DD-r2SCANH run on Be(BF4)F (Cmc21) finished: calculated band gap = 15.71 eV
r2SCAN+rVV10 run on MgBiS2Cl (Pnma, #62) finished: calculated least direct gap = 2.93 eV
HSE run on LuPbTlF6 (P-6, #174) finished: calculated band gap = 3.89 eV
r2SCANh run on Na6MgTiO4N12 (P2/m, #10) finished: density = 2.66 g/cm³, energy above competing phases = 83 meV/atom
r²SCAN run on La2N (R-3m, #166) finished: formation energy = -1.01 eV per atom
r2SCAN+rVV10 run on Th3Bi2O7Se2 (P-3m1, #164) finished: net magnetic moment = 0.00 μB per atom
r2SCAN+U run on VYLiO4 (P-42_1m, #113) finished: largest atomic moment = 0.71 μB, magnetisation = 0.00 T, lead of parallel spins over the best other order = -54 meV per magnetic atom
r²SCAN run on NiRb2P2 (Cmcm, #63) finished: volume = 26.9 Å³ per atom
GGA-PBE run on V2Mg7O9 (P-31m, #162) finished: largest atomic moment = 2.00 μB, magnetisation = 0.00 T, lead of parallel spins over the best other order = -352 meV per magnetic atom
r2SCAN+U run on V10K5O4F17 (P1, #1) finished: net magnetic moment = 0.00 μB per atom
r²SCAN run on AlBaLiF6 (P-31c, #163) finished: density = 3.77 g/cm³, energy above competing phases = 24 meV/atom, cohesive energy = 5.24 eV/atom
rev-vdW-DF2 run on SiI2 (P-1, #2) finished: net magnetic moment = 0.00 μB per atom
r2SCAN+rVV10 run on FeF2·2H2O (Immm, #71) finished: calculated least direct gap = 1.31 eV
r²SCAN run on U2O3 (P-3m1, #164) finished: density = 11.50 g/cm³, cohesive energy = 7.05 eV/atom, states at Fermi level = 0.04 per eV per atom
GGA-PBE run on double perovskite InBa2SbO6 finished: calculated least direct gap = 0.59 eV
r²SCAN run on LaBaKI6 (Fdd2, #43) finished: volume = 57.5 Å³ per atom
r2SCAN+rVV10 run on PtY6I10 (P-1, #2), no spin finished: volume = 37.0 Å³ per atom
r²SCAN run on VLiOF4 (P-1, #2) finished: net magnetic moment = 0.00 μB per atom
PBEsol against the same mixture run on NiAs-type PdSb, compare: mixture finished: energy in PBEsol above the mixture of its competing phases = -33 meV per atom
GGA-PBE run on TlLi (Pm-3m, #221) finished: density = 8.24 g/cm³, energy above competing phases = -30 meV/atom, cohesive energy = 2.04 eV/atom, states at Fermi level = 0.364 per eV per atom
r²SCAN run on CeLi8C (P4/nmm, #129) finished: formation energy = -0.03 eV per atom
r²SCAN run on LaNi3In6 (Pmmn) finished: net magnetic moment = 0.00 μB per atom
r²SCAN run on Tl2Cu5O8 (Immm) finished: volume = 14.1 Å³ per atom
r2SCAN+D4, fully quasi-harmonic run on Ag3SO4 (Fm-3m, #225) finished: mean linear thermal expansion at 300 K in the full quasi-harmonic approximation by r2SCAN = 21.0 10⁻⁶/K
the learned potential PET-OMATPES, at its own relaxed structure and not DFT's run on Ir2Mn4V2N (P4/mmm, #123) finished: volume, as a learned potential alone relaxes it = 12.69 Å³ per atom, formation energy, as a learned potential alone relaxes it = -0.524 eV per atom, energy above rivals, as a learned potential alone relaxes it = 88 meV per atom
r²SCAN run on AlRuCoZr (P4_2/mmc, #131) finished: formation energy = -0.62 eV per atom
GGA-PBE run on LiLa3As2Te3 (P63/mcm) finished: volume = 26.8 Å³ per atom
GGA-PBE run on Ga4Mg4Y3 (Immm, #71) finished: density = 4.39 g/cm³, energy above competing phases = 22 meV/atom, cohesive energy = 3.08 eV/atom, states at Fermi level = 0.32 per eV per atom
r2SCAN+U run on Fe2ZnO4 (P4_122, #91) finished: volume = 10.6 Å³ per atom [experiment: Fe2ZnO4 (Fd-3m): volume 10.74 Å³/atom (diffraction)]
r2SCAN+U run on Ni2Ac2O5 (Pmmm, #47) finished: formation energy = -2.51 eV per atom
HSE run on MnRb2F5 (P4/mmm, #123) finished: net magnetic moment = 0.00 μB per atom
r2SCAN+U run on BaCoIO6 (P-31c) finished: formation energy = -1.43 eV per atom